DFT results

We ran DFT-PBEsol on HfTaW2Mo4 [P4/mmm] and found that its computed band gap is 0.0 eV.

Measurements on unstrained SiS2 (bulk chain structure of edge-sharing tetrahedra, Ibam) find a highest zone-centre phonon of 630 cm⁻¹ (Raman). We ran DFT (LDA) on CdI2-type SiS2 [P-3m1] (-1.5% biaxial strain in the (0001) plane) (remark: without LO-TO splitting) and found that its top optical phonon is 592 cm-1.